DFT results

Within r2SCAN+rVV10, LiSi2P3 (Cc) is found to have a density ρ of 2.31 g/cm³, a decomposition energy (negative if stable) of 2 meV per atom and a cohesive energy per atom of 4.01 eV/atom.

When Sr2YTaO6 (P21/c) is measured, the volume is 14.04 Å³/atom (293 K, diffraction). Within r2SCAN+rVV10, strontium yttrium tantalate (Sr2YTaO6) (I4/m) is found to have a cell volume per atom of 14.0 Å³ per atom.

Ba3Sn2O7 (I4/mmm) (temperature: 300) was studied in r²SCAN, where its κL along c at 300 K (r2SCAN-BTE) equals 3.36 W/(m K).

Ti2GaC MAX phase (P63/mmc) was studied in r2SCAN, at 300 K with vibrations, where its r2SCAN volume at 300 K including vibrational effects equals 13.74 Å³ per atom.

BaHf15O31 (P1) was studied in PBE0, where its cell volume per atom equals 12.1 Å³ per atom.

ThSc2Co9(0001) (R-3m) was studied in r²SCAN, where its surface energy equals 2.09 J m⁻².

Nb3Ge2 (P4/mbm) was studied in r2SCAN, harmonic, where its lowest zone-center optical phonon frequency from r2SCAN (imaginary modes shown as negative) equals 78 1/cm, its highest optical phonon frequency at the Gamma point calculated with r2SCAN without LO/TO splitting equals 288 1/cm, its r2SCAN minimum phonon frequency ω_min over cell-doubling modes (< 0 if imaginary) equals 68 1/cm, its max. imag. phonon freq. (r2SCAN, listed as negative, 0 if none) equals 0 1/cm, its highest frequency in the r²SCAN phonon dispersion equals 295 1/cm and its phonon DOS centroid (r2SCAN) equals 186 1/cm.

Sn5Te6 (C2/m) (temperature: 300) was studied in Boltzmann equation in r2SCAN, where its r2SCAN BTE mode-averaged phonon linewidth normalized by frequency at 300 K equals 3.92 %.

Mg4Se3S (R3m) was studied in r2SCAN+rVV10, where its κL along the highest-κ direction at 300 K (r2SCAN, BTE) equals 18.15 W/(m K) and its gain in phonon thermal conductivity at 300 K on removing isotope scattering (r2SCAN with a dispersion correction) equals 6.9 %.

YCI (C2/m) was studied in r²SCAN, where its minimum plasma energy over polarizations equals 0.60 eV, its second-largest principal plasma energy ħω_p as a fraction of the largest equals 0.64, its α_sol (flat surface) equals 61 %, its luminous transmittance in daylight (10 nm film) equals 87 %, its plasmonic quality factor −ε1/ε2 at 633 nm equals 0.00 and its optical reflectivity at a wavelength of 633 nm equals 33 %.

DyZn5(21-31) (P6/mmm) was studied in r²SCAN, where its surface energy equals 1.32 J m⁻².

Within isotropic Eliashberg theory in r2SCAN, MnP-type molybdenum monoarsenide is found to have an isotropic Eliashberg Tc of 1.3 K.